DFT results

At the r2SCAN+D3(BJ) level, brucite MgH2O2 [P-3m1] (at 3 GPa) shows a lattice constant a of 3.088 Å, a lattice constant c of 4.466 Å, a density of 2.626 g/cm³, a mean distance to the nearest neighbour of 1.183 Å, a shortest distance from Mg to its first shell of neighbours of 2.062 Å and a longest distance from Mg to its first shell of neighbours of 2.062 Å. When MgH2O2 (brucite, P-3m1) at ambient pressure is measured, a = 3.147, c = 4.769 Å and the density is 2.39 g/cm³ (given as specific gravity).

According to GGA-PBEsol, In2AlP2As [I-4m2, No. 119] has a lattice constant a of 4.107 Å, a lattice constant c of 17.39 Å, a density of 4.457 g/cm³ and a mean distance to the nearest neighbour of 2.484 Å.

According to GGA-PBEsol, GaAl2P3 [I-4m2, No. 119] (+1.6% uniaxial strain parallel to [001]) has a lattice constant a of 3.844 Å, a lattice constant c of 16.62 Å, a density of 2.929 g/cm³, a mean distance to the nearest neighbour of 2.368 Å, a shortest distance from Al to its first shell of neighbours of 2.370 Å and a longest distance from Al to its first shell of neighbours of 2.372 Å.

According to GGA-PBEsol, B11 ZrAg [P4/nmm] (at 3 GPa) has a lattice constant a of 3.422 Å, a lattice constant c of 6.466 Å, a density of 8.733 g/cm³, a mean distance to the nearest neighbour of 2.856 Å, a shortest distance from Zr to its first shell of neighbours of 2.883 Å and a longest distance from Zr to its first shell of neighbours of 3.431 Å. Experimentally, ZrAg (TiCu type (B11), P4/nmm) at ambient pressure has a = 3.47 Å.

According to GGA-PBEsol, rock-salt sodium hydride has a lattice constant a of 4.792 Å, a density of 1.449 g/cm³, a mean distance to the nearest neighbour of 2.396 Å, a shortest distance from Na to its first shell of neighbours of 2.396 Å and a longest distance from Na to its first shell of neighbours of 2.396 Å. In the lab, NaH (Fm-3m) shows a = 4.872 Å (rocksalt) and a density of 1.36 g/cm³ (rock salt, X-ray density).

At the GGA-PBEsol level, NaZnAs [P4/nmm, No. 129] shows a lattice constant a of 4.123 Å, a lattice constant c of 7.042 Å, a density of 4.530 g/cm³, a mean distance to the nearest neighbour of 2.725 Å, a shortest distance from As to its first shell of neighbours of 2.569 Å and a longest distance from As to its first shell of neighbours of 2.569 Å. When it is measured, a = 4.176, c = 7.088 Å (C38).

According to GGA-PBEsol, SrAlGeH [P3m1] (+2% biaxial strain in the (0001) plane) has a lattice constant a of 4.315 Å, a lattice constant c of 4.761 Å, a density of 4.072 g/cm³, a mean distance to the nearest neighbour of 2.143 Å, a shortest distance from Sr to its first shell of neighbours of 2.528 Å and a longest distance from Sr to its first shell of neighbours of 2.528 Å. Experimentally, unstrained SrAlGeH (P3m1) has a = 4.244 Å (powder diffraction).

At the GGA-PBEsol level, osmium [P6_3/mmc, No. 194] (at 1.5 GPa) shows a lattice constant a of 2.724 Å, a lattice constant c of 4.304 Å, a density of 22.84 g/cm³, a mean distance to the nearest neighbour of 2.666 Å, a shortest distance from Os to its first shell of neighbours of 2.666 Å and a longest distance from Os to its first shell of neighbours of 2.724 Å. Measurements on Os (P63/mmc) at ambient pressure find a density of 22.5 g/cm³ (at STP). Measurements on Os (hexagonal, P63/mmc) at ambient pressure find a = 2.734 Å (298 K).

At the GGA-PBEsol level, NaMgAs [P4/nmm, No. 129] shows a lattice constant a of 4.382 Å, a lattice constant c of 7.113 Å, a density of 2.972 g/cm³ and a mean distance to the nearest neighbour of 2.775 Å. Experiment gives it a = 4.417, c = 7.13 Å (diffraction).

According to PBE+D3(BJ), orthorhombic silicon(IV) sulfide (+2.4% (100) biaxial strain) has a lattice constant a of 5.300 Å, a lattice constant b of 9.751 Å, a lattice constant c of 5.655 Å, a density of 2.095 g/cm³, a mean distance to the nearest neighbour of 2.151 Å and a shortest distance from S to its first shell of neighbours of 2.151 Å. In the lab, SiS2 (Ibam) shows a = 5.564 Å (structure determination, on the paper's own axes). In the lab, unstrained SiS2 (Ibam) shows a density of 2020 kg/m³ (298 K).

At the r²SCAN level, B2 RuTi shows a lattice constant a of 3.069 Å, a density of 8.553 g/cm³, a mean distance to the nearest neighbour of 2.658 Å and a mean distance from Ti to its 8 nearest neighbours of 2.658 Å. Experiment gives it a = 3.067 Å (B2).

According to r²SCAN, SrZn2Sb2 [P-3m1, No. 164] (+3% (0001) biaxial strain) has a lattice constant a of 4.642 Å, a lattice constant c of 7.576 Å, a density of 5.424 g/cm³, a mean distance to the nearest neighbour of 2.889 Å, a shortest distance from Sr to its first shell of neighbours of 3.380 Å and a longest distance from Sr to its first shell of neighbours of 3.380 Å. Measurements on unstrained SrZn2Sb2 (P-3m1) find a = 4.5, c = 7.716 Å (diffraction).

According to GGA-PBEsol, w-boron nitride [P6_3mc, No. 186] has a lattice constant a of 2.542 Å, a lattice constant c of 4.205 Å, a density of 3.501 g/cm³, a mean distance to the nearest neighbour of 1.560 Å and a mean distance from B to its 4 nearest neighbours of 1.564 Å. In the lab, BN (P63mc) shows a = 2.55 Å (wurtzite, 300 K) and a density of 3.48 g/cm³ (wurtzite, 300 K).

According to GGA-PBEsol, CaF2 [Fm-3m] (at 10 GPa) has a lattice constant a of 5.262 Å, a density of 3.559 g/cm³, a mean distance to the nearest neighbour of 2.279 Å, a shortest distance from Ca to its first shell of neighbours of 2.279 Å, a longest distance from Ca to its first shell of neighbours of 2.279 Å and a change in volume of -8.825 %. Experiment gives CaF2 (Fm-3m) at ambient pressure a = 5.45 Å. Experiment gives CaF2 (fluorite, Fm-3m) at ambient pressure a density of 3.2 g/cm³.

According to GGA-PBEsol, TaMo3 [P4/mmm, No. 123] has a lattice constant a of 3.162 Å, a lattice constant c of 6.332 Å, a density of 12.30 g/cm³ and a mean distance to the nearest neighbour of 2.730 Å.

At the GGA-PBEsol level, beryllium [P6_3/mmc, No. 194] shows a lattice constant a of 2.253 Å, a lattice constant c of 3.564 Å, a density of 1.911 g/cm³, a mean distance to the nearest neighbour of 2.206 Å, a shortest distance from Be to its first shell of neighbours of 2.206 Å and a longest distance from Be to its first shell of neighbours of 2.253 Å. In the lab, Be (P63/mmc) shows a = 2.28, c = 3.58 Å (hcp, 298 K) and a density of 1850 kg/m³ (at STP).